First-principles data

| Formula | Space group | System | Method | Remark | Result | measured |
|---|---|---|---|---|---|---|
| HfTiO4 | P-421m | (100) surface, 4.7 Å film | DFT-PBE | - | ionization energy 7.9 eV | - |
| CrPdSb₂ | - | slab model of the (101̄0) surface, around 7 angstroms thick, outermost antimony swapped out for arsenic | DFT-PBEsol | - | WF 4.9 eV | - |
| c-boron nitride | - | (110) face, 10.2 Å thick layer | PBE0@PBE | - | ionization energy 7.9 eV | - |
| monoclinic tungsten diphosphide | - | - | DFT-PBEsol | - | N(E) within ~0.2 eV of E_F 0.274 states/eV per atom | - |
| ordered BiSbSe₁.₅S₁.₅ | Pm | - | PET-MAD-S 1.6+D3(BJ) (machine-learned potential) | - | bulk modulus B 37 GPa | - |
| Hg2ZnTe3 | Imm2 | (010) surface, 20.6 Å film | DFT-PBEsol | - | ionization energy 4.9 eV | - |
| ordered ZnSn₀.₅Si₀.₂₅Ge₀.₂₅O₃ | R3 | - | MACE-MPA-0+D3(BJ) (machine-learned potential) | - | volume 10 Å3/atom | - |
| Al₂As₂InP | Imm2 | (100) face, 8.2 Å thick layer | PBE+D3 | - | ionization energy 5.3 eV | - |
| ordered In₀.₅Al₀.₅P₀.₅Sb₀.₅ | Pmm2 | - | PET-OMat-S (machine-learned potential) | - | volume 28 Å3/atom | - |
| HfSiTe | P4/nmm | - | DFT (LDA) | - | N(E) within ~0.4 eV of E_F 0.234 states/eV per atom | - |
| CsCl-type RuTi | - | - | PET-OMAD-S (machine-learned potential) | - | volume 14 Å3/atom | volume = 14.47 Å³/atom (diffraction) |
| Ir3CoCu2Al6 | Amm2 | Ru substituting for Ir (next to 8 Al, 4 Cu and 2 Ir), 16.7% Ru | DFT-PBE | - | N(E) within ~0.4 eV of E_F 0.351 states/eV per atom | - |
| InN₃Sc₂ | P3̄m1 | S atom occupying a N lattice site (SN) (next to 3 In and 3 Sc), 1/12 substitution | MACE-MPA-0+D3(BJ) (machine-learned potential) | - | ΔE_sub 1.4 eV | - |
| Li2ClBr | P3m1 | - | DFT-PBEsol | - | cell parameter a 4.008 Å; lattice constant c 6.403 Å; density 2.409 g/cm3; average nearest-neighbor distance 2.390 Å; smallest interatomic separation 2.342 Å | - |
| zinc-blende magnesium oxide | - | (110) face, 21.2 Å thick layer | DFT-PBE | - | CBM depth below vacuum 2.6 eV | MgO (Fm-3m): electron affinity = 1 eV |
| Cd₃SSe₂ | Imm2 | (100) face, 6.5 Å thick layer | DFT-r2SCAN | - | ionization energy 6.0 eV | - |
| ordered Sn₀.₅Ge₀.₂₅Si₀.₂₅ | R3m | - | DFT-PBE | without LO-TO splitting | highest Γ-point phonon frequency 352 cm^-1 | - |
| CsCl-type BeCo | - | (110) face, 5.5 Å thick layer | DFT-PBE | - | net magnetization 0.4 μB/atom | - |
| CsPbBr3 | I4/mcm | (100) surface, 4.2 Å film | HSE06@PBE | - | theoretical minimum vertical band gap 2.758 eV | - |
| ClK₂PPb | Cmmm | - | DFT (LDA) | without LO-TO splitting | highest Γ-point phonon frequency 342 cm^-1 | - |
| AlN | F-43m | (110) surface, 7.7 Å film | DFT-PBEsol | - | specific surface energy 2.4 J/m2 | - |
| AuCu5Sn6 | P-3m1 | In substituting for Sn (site 3 of 3), 16.7% In | PBE+D3(BJ) | - | N(E) within ~0.4 eV of E_F 0.334 states/eV per atom | - |
| Mg3ZnS3O | Amm2 | - | PBE0@PBE | - | theoretical widest band gap in the vicinity of the Fermi level 3.881 eV; theoretical gap between the highest occupied and lowest unoccupied levels 3.881 eV | - |
| Br₄Cd₂F₂Zn | I4/mmm | - | DFT-PBEsol | doubtful | direction-averaged hole mass m_h (harmonic mean) 0.583 mₑ | - |